Computed values

Within DFT-PBE, ordered Ge$_{0.5}$Si$_{0.5}$O$_{2}$ [P6$_{3}$, hexagonal] (at 6 GPa) is found to have a calculated band gap of 4.45 eV. FePdAs$_{2}$Se$_{2}$ [P2$_{1}$, monoclinic] (at 7.5 GPa) was studied in PBE0, where its calculated smallest direct gap equals 2.058 eV. Within PET-MAD-S 1.6 (machine-learned potential), Zr2AlN [P63/mmc] (-1% biaxial strain in the (0001) plane) is found to have a volume of 16.2 Å³/atom. Within DFT-PBE, HfWNbC3 [P-3m1] (at 15 GPa) is found to have a lattice constant a of 3.127 Å, a lattice constant c of 15.38 Å, a density of 12.53 g/cm³, a mean distance to the nearest neighbour of 2.200 Å and a mean distance from the Nb site to its 6 nearest neighbours of 2.210 Å. Within DFT-PBEsol, tetragonal barium titanate [P4mm, tetragonal] (-3% uniaxial strain along [001]) is found to have a volume of 12.5 Å³/atom. Experimentally, unstrained BaTiO3 (P4mm) has a volume of 12.86 Å³/atom (diffraction). Within PBE+D3(BJ), CdI2-type magnesium iodide [P$\bar{3}$m1, trigonal] (+2.25% shear strain between [1-100] and [11-20]) is found to have a mean distance to the nearest neighbour of 2.895 Å, a shortest distance from I to its first shell of neighbours of 2.895 Å and a longest distance from I to its first shell of neighbours of 2.927 Å. Within MACE-MPA-0 (machine-learned potential), ZrHfNbN$_{3}$ [Imm2, orthorhombic] is found to have a lowest optical phonon at the zone centre (negative if imaginary) of 73.41 cm⁻¹. hcp rhodium (+1.6% uniaxial strain along [11-20]) was studied in SCAN, where its density of states within about 0.2 eV of the Fermi level equals 1.668 states/eV per atom.